rock-salt AgCl in Fm-3m | GGA-PBEsol (remark: without LO-TO splitting) | ω_max(Γ) 118 1/cm; vs measured: highest zone-centre phonon 105 cm⁻¹ (290 K, far-infrared reflection)
cubic Ba₂ZnTeO₆ in Fm-3m, +1% (001) biaxial strain | GGA-PBEsol (remark: without LO-TO splitting) | ω_max(Γ) 673 1/cm
titanium nitride, ε = -3.6% along [111], all other strain components zero | MEAM (force field) (remark: without LO-TO splitting) | ω_max(Γ) 501 1/cm
stannite Cu₂HgGeS₄ in I-42m, +2.25% biaxial strain parallel to (001), zero out-of-plane strain | SevenNet-0+D3(BJ) (machine-learned potential) (remark: without LO-TO splitting) | ω_max(Γ) 329 1/cm
rhombohedral TaWMoN₃ in R3, +1.5% (0001) biaxial strain | GGA-PBE (remark: without LO-TO splitting) | ω_max(Γ) 520 1/cm
Na2NiO2 in I4/mmm | PET-OMat-S (machine-learned potential) (remark: not the ground state; without LO-TO splitting) | ω_max(Γ) 760 1/cm
CdI2, sheet | SCAN (remark: doubtful: the result may have an error that comes from the set-up or the analysis; without LO-TO splitting) | ω_max(Γ) 122 1/cm
orthorhombic PdNi₃ in Cmmm | PET-OMat-S (machine-learned potential) (remark: without LO-TO splitting) | ω_max(Γ) 288 1/cm